Simulation summary

| Formula | Symmetry | Case | Functional | Remark | Result | measured |
|---|---|---|---|---|---|---|
| h-RuZrP | - | - | r²SCAN+rVV10 | - | ρ 8.17 g cm⁻³; energy above the convex hull of competing phases 16 meV atom⁻¹; cohesive energy of the solid 6.63 eV per atom; DOS at the Fermi level 0.75 per eV per atom | - |
| intermetallic TiPd<sub>2</sub> | #71 | - | r2SCAN | - | flat-surface absorptance averaged over the solar spectrum 47 %; localized surface plasmon resonance quality factor −ε<sub>1</sub>/ε<sub>2</sub> at 633 nm 0.00; reflectivity at 633 nm 47 %; light transmittance τ<sub>v</sub> of a layer of thickness 10 nm under daylight illumination 19 %; reflectance contrast between polarisations at 633 nm 6 points; principal plasma energy ratio ħω_p,mid/ħω_p,max 0.81 | - |
| Zn4TeCl6 | P63mc | - | r²SCAN+rVV10 | - | ρ 2.88 g cm⁻³; energy above the convex hull of competing phases 45 meV atom⁻¹; cohesive energy of the solid 2.77 eV per atom | - |
| LiC<sub>2</sub>O<sub>2</sub> | #82 | - | r2SCAN | - | volume per atom 10.3 Å3/atom | - |
| lithium scandium copper arsenide Li<sub>2</sub>ScCu<sub>2</sub>As<sub>2</sub> | #166 | - | r2SCAN | - | phonon-limited resistivity at 300 K along the most conductive direction (r2SCAN) 41.28 μΩ·cm; resistivity anisotropy ρ<sub>max</sub>/ρ<sub>min</sub> (r2SCAN) 1.15; ρ<sub>ph</sub>(77 K) from Ziman's formula with r2SCAN 8.55 μΩ·cm; phonon-limited temperature coefficient of resistivity α (r2SCAN, 300 K) 0.354 % per K; Drude relaxation time at 300 K (r2SCAN) 7.7 fs; unscreened plasma frequency ω<sub>p</sub> from the r²SCAN functional 3.84 eV | - |
| potassium sodium beryllium antimonide KNaBe<sub>2</sub>Sb<sub>2</sub> | #187 | - | evGW0 | - | calculated band gap 1.54 eV | - |
| rhenium ruthenium phosphide ReRuP | #62 | - | r2SCAN | - | ρ 13.33 g cm⁻³; energy above the convex hull of competing phases 76 meV atom⁻¹; cohesive energy of the solid 6.09 eV per atom; DOS at the Fermi level 0.18 per eV per atom | - |
| berlinite (AlPO<sub>4</sub>) | #152 | - | HSE06 | - | calculated band gap 7.73 eV | AlPO4 (phase not stated): optical gap = 8.1 eV |
| Bi₂Zn₂K | #139 | - | r²SCAN+rVV10 | - | volume per atom 28.6 Å3/atom | - |
| Pb<sub>2</sub>TlTe<sub>2</sub>Br | #71 | - | r2SCAN | - | magnetic moment per atom 0.00 μ_B/atom | - |
| SrSiS<sub>3</sub> | #64 | - | r²SCAN+rVV10 | - | volume per atom 25.6 Å3/atom | - |
| ordered TlI<sub>0.5</sub>Cl<sub>0.5</sub> | #225 | - | HSE06 | - | calculated band gap 2.22 eV | - |
| thorium sulfide ThS<sub>2</sub> | #189 | - | r2SCAN | - | calculated lowest direct bandgap 0.83 eV | - |
| orthorhombic BaI2 | Pnma | - | DD-r²SCANH with spin-orbit coupling | - | calculated band gap 4.76 eV | - |
| Nb | Im-3m | (310) surface | r2SCAN | - | surface energy per unit area 2.42 J/m2 | Nb (Im-3m): mean surface energy = 2.1 J/m² (high temperature, printed temperature unit doubtful) |
| yttrium gallium aluminum silicide Y<sub>2</sub>Ga<sub>2</sub>AlSi | #187 | - | r2SCAN | - | volume per atom 20.5 Å3/atom | - |
| sodium copper telluride NaCuTe | #187 | - | a learned potential, at 300 K with vibrations, on a structure that the potential relaxed and DFT didn't | - | mean atomic volume at T = 300 K from a machine-learned force field with lattice vibrations 24.97 Å3/atom | NaCuTe (P4/nmm): volume = 22.73 Å³/atom (diffraction) |
| Si(OH)2F2 | P21/c | - | the Bethe-Salpeter equation (on r²SCAN's bands) | - | total oscillator strength per unit volume of the lowest-energy bright exciton 1.40 per nm³; exciton singlet–triplet splitting 341.2 meV; polarization-maximized oscillator strength of the lowest bright excitonic transition 4.2 per nm³; lowest singlet exciton binding energy from the Bethe–Salpeter equation 1.058 eV; energy separation from S<sub>1</sub> to the first bright excitonic state 651 meV; splitting between the lowest singlet and the first non-dark singlet 651 meV | - |
| BaSbO3Se | R-3 | - | an independent-particle absorption spectrum (r²SCAN, shifted to HSE06's gap) | by direct transitions alone, 0.30 eV above the indirect gap | photon energy at which the absorption coefficient reaches 1 μm⁻¹ 2.37 eV | - |
| Ni<sub>3</sub>Si<sub>5</sub>P | #156 | - | r²SCAN, for the best-conducting or the mean polarisation | - | energy of the lowest-lying plasmon mode for the most conducting or the mean polarization 20.56 eV | - |
| NaVO3·H2O | P1 | - | r²SCAN+rVV10 | - | magnetic moment per atom 0.00 μ_B/atom | - |
| CuSiPS | #31 | - | HSE06 | - | calculated lowest direct bandgap 1.00 eV | - |
| calcium zinc nitride Ca<sub>3</sub>ZnN<sub>4</sub> | #123 | - | r2SCAN | - | maximum magnetic moment on an individual atom 0.25 Bohr magnetons; magnetization 0.00 T; abs((N_↑ − N_↓)/(N_↑ + N_↓)) at E<sub>F</sub> 0.0 %; lowest energy among non-FM spin configurations, referenced to FM -44.7 meV per magnetic atom | - |
| intermetallic Li<sub>4</sub>PtAg | #164 | - | r2SCAN | - | magnetic moment per atom 0.00 μ_B/atom | - |